Calculated properties

crystal  space group  functional  volume [Å³/atom]  experimental value
NaLi₂BiCl₆  R3̄  r²SCAN+rVV10  23.9  -
Zn₂GaSe₃Br  P1  DFT-LDA  23.3  -
BaPt₂Al₂  I4/mmm  r²SCAN  21.7  -
NaGaO2  R-3m  r²SCAN  10.2  NaGaO2 (Pna21): volume 13.12 Å³/atom (diffraction)